Simulation summary

MS-B86bl predicts that Sc4HfZrIn2 [I4/mmm] has a calculated energy gap of 0.00 eV. HSEsol predicts that Mg2CdO3 [C2/c, No. 15] has a calculated energy gap of 3.02 eV. DFT-HSE06 gives Tl2HgSiSe4 [I-42m, No. 121] (+2.4% [110]/[001] shear strain) a calculated energy gap of 1.45 eV. PBEsol0 gives K3PSe3S [Cm] a calculated energy gap of 4.05 eV. HSEsol predicts that GaBP2 [P-4m2, No. 115] (ε_[100] = -1.6%, uniaxial) has a calculated energy gap of 0.88 eV. HSE03+SOC gives YTi2N3 [P-3m1, No. 164] a calculated energy gap of 0.00 eV. DFT-HSE06 predicts that BeCdGeS4 [I-4, No. 82] has a calculated energy gap of 3.36 eV. LAK gives Ti2TaPd [P4/mmm, No. 123] a calculated energy gap of 0.00 eV. DFT-HSE06 gives ZrGeO4 [Cmmm] (-0.75% biaxial strain in the (001) plane) a calculated energy gap of 3.16 eV. DD-PBE0 gives strontium carbonate [R32, No. 155] a calculated energy gap of 8.46 eV. TASK predicts that Sn2GeSiO8 [Cmmm, No. 65] has a calculated energy gap of 3.13 eV. rev-vdW-DF2 predicts that YScInGa [F-43m] has a calculated energy gap of 0.00 eV. DD-RSH-CAM gives K2SrOsO6 [Fm-3m, No. 225] a calculated energy gap of 2.82 eV. TASK gives ordered Sn0.5Si0.5O2 [I-4, No. 82] a calculated energy gap of 5.41 eV. DSH+SOC gives NaAgHgGeSSe3 [P1, No. 1] (+2% biaxial strain in (010), no Poisson relaxation) a calculated energy gap of 1.43 eV. SG4 gives ordered Sn0.25Si0.75 [P-4m2, No. 115] (0.5 GPa) a calculated energy gap of 0.00 eV. HSEsol predicts that SnCdSeTe [Pmc21] (on the lattice of SnGeSeTe) has a calculated energy gap of 0.00 eV. GW (G₀W₀@HSE06) gives AgSbO3 [C2/m] a calculated energy gap of 2.34 eV. As measured, AgSbO3 (ilmenite, R-3) has a band gap of 2.5 eV (ceramic, 300 K, spectroscopic ellipsometry). DFT (LDA) predicts that Cd7S2Te5 [R3m] (remark: doubtful: the gap is so narrow that the bands may be crossed or inverted) has a calculated energy gap of 0.06 eV. DFT-HSE06 predicts that Sn3Ge4C [P3m1, No. 156] (ε_[0001] = -1%, uniaxial) has a calculated energy gap of 0.00 eV. DFT-HSE06 predicts that La4Pd3O8 [I4/mmm, No. 139] has a calculated energy gap of 0.00 eV. B3PW91 predicts that K2GeBr4 [C2/m, No. 12] has a calculated energy gap of 3.56 eV. DFT (LDA) gives LiAgSe [P63/mmc] a calculated energy gap of 0.00 eV. DFT-r2SCAN predicts that Cd2Zn3O5 [Cm] (+1.2% uniaxial strain along [100]) has a calculated energy gap of 0.48 eV. Measurements on Cd0.4Zn0.6O (alloy, wurtzite, P63mc) find an optical gap of 2.95 eV (direct, electrodeposited polycrystalline film, optical transmission). DFT-HSE06 gives Ti8NbVCo2 [I4/mmm] a calculated energy gap of 0.00 eV. DFT-HSE06 gives W2MoSiC4 [P3m1, No. 156] a calculated energy gap of 0.00 eV. LC-ωPBE gives defect stannite zinc gallium selenide (lattice fixed to that of ZnAl2Se4) a calculated energy gap of 6.63 eV. When unstrained ZnGa2Se4 (defective stannite, I-42m) is measured, the band gap is 2.44 eV (single crystal, 0 K, temperature-dependent optical absorption). LAK predicts that potassium hexafluoroantimonate [R-3, No. 148] has a calculated energy gap of 6.10 eV. DFT-HSE06 gives anti-CdCl2-type diyttrium carbide (+0.8% (0001) biaxial strain) a calculated energy gap of 0.00 eV. When unstrained Y2C (R-3m) is measured, the band gap is 0 eV (metallic, no gap). DFT-r2SCAN predicts that HfTi2AlC4 [Pmmm, No. 47] (lattice fixed to that of HfZr2AlC4) has a calculated energy gap of 0.00 eV. HSE12s predicts that La2Rh2Ag [P2/m, No. 10] (+2.4% (001) biaxial strain) has a calculated energy gap of 0.00 eV. DFT (LDA) predicts that Ca2Cu4Te3Se [Cm, No. 8] (6 GPa) has a calculated energy gap of 0.66 eV.